formula & symmetry & case & functional & mean atomic volume [Å3/atom] & lab value \\
\hline
cubic strontium titanate & Pm-3m & (001)-plane biaxial strain: +1.5% & DFT-LDA & 12 & unstrained SrTiO3 (Pm-3m): volume 11.85 Å³/atom (diffraction) \\
tetragonal Cs2SnPbI6 & P4/m & - & PET-OMat-S (machine-learned potential) & 50 & - \\
tetragonal CsPbI2Br & P4/mmm & - & DFT-LDA & 44 & CsPbI2Br (P21/m): volume 48.16 Å³/atom (295 K, diffraction) \\
GeBi3SbTe7 & P3m1 & - & optB88-vdW & 34 & - \\
orthorhombic ordered NbTi0.5Hf0.5O4 & Pmmm & - & GGA-PBEsol & 12 & - \\
tetragonal TiWTe8 & P422 & - & MACE-MPA-0 (machine-learned potential) & 29 & - \\
orthorhombic alumina & Pbcn & - & GGA-PBEsol & 8 & Al2O3 (R-3c): volume 8.48 Å³/atom (diffraction) \\
tetragonal Sr2TiNbO6 & I4/m & +1% axial strain in the [100] direction & GGA-PBEsol & 12 & - \\
L12 FeNi3 & Pm-3m & +1% uniaxial strain along [111] & GGA-PBE & 11 & unstrained FeNi3 (Pm-3m): volume 11.14 Å³/atom (diffraction) \\
rhombohedral WSTe & R3m & - & PET-OMAD-S+D3(BJ) (machine-learned potential) & 19 & - \\
B-phase vanadium dioxide & - & - & MACE-MPA-0 (machine-learned potential) & 12 & volume 11.42 Å³/atom (diffraction) \\
La2S3 & Pnma & +1.5% biaxial strain in the (001) plane & GGA-PBE & 26 & unstrained La2S3 (Pnma): volume 25.78 Å³/atom (diffraction) \\